Calculated properties

DFT-r2SCAN run on AgNa2SbS4 [I-4] finished: mean atomic volume = 27 A^3/atom
DFT-PBE run on GaLu4S8 [F-43m] finished: mean atomic volume = 24 A^3/atom
DFT-r2SCAN run on Zr6PbBi [P-4m2] finished: max. atomic moment = 0.22 Bohr magnetons, net magnetization = 0.07 T, spin polarization ratio at the Fermi energy (absolute value) = 0.0 %, energy by which FM order is favored over the best competing order = 4 meV per magnetic atom
DFT-HSE06 run on VAuCu2S4 [P-42m] finished: calculated bandgap = 1.6 eV
r²SCAN+rVV10 run on Pb3EuSe4 [Cmmm] finished: mean atomic volume = 29 A^3/atom
r²SCAN+rVV10 run on PtBa [P6_3/mmc], spin-unpolarized finished: mean atomic volume = 30 A^3/atom [measured: PtBa (P63/mmc): volume = 30.01 Å³/atom (293 K, diffraction)]
PET-MAD, by heating in classical dynamics run on WTaTlO6 [Ima2], temperature: 1200 finished: lowest temperature at which the thermally averaged structure changes symmetry on heating in MD with a foundation-model potential = 938 K
r²SCAN linear response run on RuKF6 [R-3m] finished: magnon bandwidth from linear-response theory = 2 meV, paramagnetic Curie temperature θp from linear-response theory = -10 K, linear-response magnon speed = 0.8 km s⁻¹